- rhombohedral perovskite LaCoO₃: DFT-PBE V/N 11.3 Å³/atom; vs experiment: LaCoO3 (Pm-3m): volume 11.15 Å³/atom (diffraction)